- L11 AgSbTe₂: DFT (r2SCAN) N(E) within ~0.2 eV of EF 0.235 states/eV per atom, mean Fermi velocity ⟨vF⟩ 6.779 10⁵ m/s
- ordered CdS₀.₅Se₀.₅ [P3m1], (0001)-plane biaxial strain: -4.5%: Stillinger-Weber (force field) lowest Γ-point phonon frequency excluding acoustic modes (imaginary reported as negative) 85.29 cm^-1
- Sb₁₀Te₃ [R3̄m], (0001)-plane biaxial strain: -1.5%: DFT-PBEsol unit-cell edge length a 4.251 Å, lattice parameter c 74.94 Å, density ρ 6.797 g/cm^3, mean NN distance 2.957 Å, smallest first-neighbour distance of tellurium 3.002 Å, distance from tellurium to the furthest atom in its first coordination sphere 3.400 Å; vs measured: unstrained Sb10Te3 (R-3m): a = 4.289, c = 75.51 Å (293 K, diffraction)
- WTiZrC [P6̄m2]: DFT-PBE N(E) within ~0.2 eV of EF 0.835 states/eV per atom
- SiGa [I4̄m2]: DFT-PBEsol N(E) within ~0.2 eV of EF 0.413 states/eV per atom, mean Fermi velocity ⟨vF⟩ 11.94 10⁵ m/s
- A15 V₃Si, (001)-plane biaxial strain: +1%: DFT-PBE average volume per atom 13.1 Å^3/atom; vs measured: unstrained V3Si (Pm-3n): volume = 13.03 Å³/atom (diffraction)
- rutile (TiO₂), ε_[001] = -1.6%, uniaxial: DFT (r2SCAN) calculated E_gap 2.26 eV; vs measured: unstrained TiO2 (rutile, P42/mnm): band gap = 3.0 eV (bulk)
- TiSi₃O₈ [P2/m]: DFT-PBEsol density ρ 4.247 g/cm^3, mean NN distance 1.800 Å, unit-cell edge length a 4.294 Å, lattice constant b 2.734 Å, lattice parameter c 8.665 Å, conventional-cell β 90.07 °
- NiS [Fm3̄m]: PET-OMat-S (machine-learned potential) shear modulus (VRH average) 41.42 GPa, Hill-averaged Young's modulus 111.4 GPa, C11 234.5 GPa, C12 61.74 GPa, C44 24.08 GPa, ν (Hill average) 0.344
- HfTaN2 [Amm2], +3% uniaxial strain along [001]: DFT-PBEsol distance from hafnium to the furthest atom in its first coordination sphere 2.290 Å, mean strain normal to the load axis -0.664 %
- GaInB₂N₄ [Pm]: MACE-MPA-0 (machine-learned potential) shear modulus (VRH average) 52.78 GPa, Hill-averaged Young's modulus 140.5 GPa, ν (Hill average) 0.331, polycrystalline P-wave velocity 6.474 km/s, transverse elastic wave velocity in the polycrystal 3.255 km/s, Debye temperature ΘD from the average sound velocity 489.8 K
- ZrPI, two-dimensional crystal, +2% equibiaxial in-plane strain: DFT (r2SCAN) (remark: doubtful) ionization potential 6.82 eV
- LaYAl2O6 [I-42m], +0.8% biaxial strain in the (001) plane: PET-OMat-S (machine-learned potential) average volume per atom 10.8 Å^3/atom
- Li5Cl4Br [I4/mmm], at 16 GPa: LDA (VWN) electron effective mass m* 0.38 m₀
- SnHf6Ge7 [C2/m]: DFT-PBEsol N(E) within ~0.4 eV of EF 0.568 states/eV per atom
- AlCo₂Ti [P4/mmm], (001)-plane biaxial strain: -1%: DFT-PBE unit-cell edge length a 2.916 Å, lattice parameter c 5.817 Å, density ρ 6.469 g/cm^3, mean NN distance 2.522 Å, smallest first-neighbour distance of aluminum 2.526 Å, distance from aluminum to the furthest atom in its first coordination sphere 2.526 Å
- CoNiSi [F4̄3m]: MS2 (remark: doubtful) N(E) within ~0.2 eV of EF 0.852 states/eV per atom
- grattarolaite (Fe3PO7) [R3m]: DFT (r2SCAN) (remark: not the ground state) largest atomic spin magnetic moment 3.857 μ_B; vs measured: ordered moment = 4.14 μB (rhombohedral, for Fe, neutron powder diffraction)
- Zr6NiTe2 [P-62m], +1.2% biaxial strain in the (0001) plane: LAK N(E) within ~0.2 eV of EF 0.526 states/eV per atom
- SnZrS₄, two-dimensional crystal: rev-vdW-DF2 E_vac − E_CBM 6.56 eV
- SnHfPb₂O₆ [P4mm], P = 10 GPa: SevenNet-0 (machine-learned potential) average volume per atom 13.5 Å^3/atom
- NbTaAl₂O₈ [P2]: MACE-MPA-0 (machine-learned potential) B0 193 GPa
- ordered Sn₂.₂₅Si₀.₇₅O₄ [C222], (001)-plane biaxial strain: +3%: DFT-PBEsol E(ε) − E(0) 13.17 meV per atom, average in-plane stress (tensile positive) 4.573 GPa
- SrPbRu2O6 [I-42m]: r2SCAN+rVV10 (remark: doubtful: it includes the strain energy of another functional's geometry) formation energy per atom -1.64 eV/atom